NbCo4Al in F-43m by DFT (PBEsol) (remark: without LO-TO splitting) → highest zone-center phonon frequency 408 cm-1
phi-AgIn2 in I4/mcm, +1.5% uniaxial strain along [001] by PET-MAD-S 1.6 (machine-learned potential) → volume 22.6 Å³/atom; vs expt.: unstrained AgIn2 (I4/mcm): volume = 22.17 Å³/atom (diffraction)